HfMoSi (space group P-62m), (10-10) surface, 6.1 Å film by r2SCAN+SOC (remark: doubtful: it includes the strain energy of another functional's geometry) -> surface energy 2.54 J/m2
Fe-Co-Pt compound FeCo3Pt4 (space group #139) by PBEsol+DMFT -> largest lasting moment of a d shell in the paramagnet 2.887 μB, largest instantaneous moment of a d shell 3.052 μB
calcium magnesium rhodium germanide CaMgRh2Ge2 (space group #12), neutral Mg vacancy defect, 24-atom cell, from the pure elements by r2SCAN-L (remark: doubtful: it includes the strain energy of another functional's geometry) -> formation energy 1.33 eV
Ru-Ir-Ni-Al compound Ru3Ir2NiAl2 (space group #123), (110) surface, 9.6 Å film by HSE06 hybrid DFT -> work function 5.05 eV
calcium iron nitride Ca2FeN2 (space group #12), (001) surface, 16.9 Å film by r2SCAN meta-GGA (remark: not the ground state) -> net magnetic moment 0.40 μB/atom
ordered Ba0.5Ca0.5S (11-20) surface (space group #194), 6.2 Å film by r2SCAN meta-GGA -> calculated smallest direct gap 2.336 eV
9R-barium ruthenate (space group #166), Se-on-Ru substitution (site 1 of 2), 1 in 6 by r2SCAN meta-GGA -> lattice constant a 5.744 Å, lattice constant c 22.24 Å, mean distance from the doped site to its 6 nearest neighbours 2.044 Å, change in volume per atom 2.740 %
CaIr2B2 (space group Fddd), (010) surface, 4.6 Å film by r2SCAN meta-GGA -> surface energy 1.91 J/m2
zirconium ruthenium nitride Zr4RuN2 (space group #63), F-on-N substitution, 1 in 8 by r2SCAN meta-GGA -> density of states within about 0.4 eV of the Fermi level 0.465 states/eV per atom
wurtzite ZnS (space group P63mc), Cr substituting for Zn, 5.56% Cr by GGA-PBEsol -> net spin moment of the cell 4 μB, largest spin moment on one atom 3.264 μB
3R-silver aluminate by GGA-PBEsol -> calculated band gap 1.50 eV; vs observed: band gap = 3.2 eV (3-layer polytype, powder, diffuse reflectance)
copper chromium selenide Cu4CrSe4 (space group #121), In-on-Cr substitution, 1 in 4 by r2SCAN meta-GGA -> density of states within about 0.4 eV of the Fermi level 0.389 states/eV per atom, spin polarisation near the Fermi level 58.13 %, net spin moment of the cell 5.409 μB, largest spin moment on one atom 2.983 μB
indium gallium phosphide InGa5P6 (space group #146), neutral In-on-Ga antisite defect (site 1 of 3), 24-atom cell, from the pure elements by GGA-PBEsol -> formation energy 0.47 eV
NaCl-type radium oxide (110) surface, 16.0 Å film by r2SCAN meta-GGA -> surface energy 0.68 J/m2
yttrium copper fluoride YCuF6 (space group #148), neutral F vacancy defect, 32-atom cell by PBEsol+U -> net spin moment of the cell 7 μB, largest spin moment on one atom 1.145 μB
Sr-In compound SrIn5 (space group #191) by r2SCAN+SOC -> density of states within about 0.2 eV of the Fermi level 0.466 states/eV per atom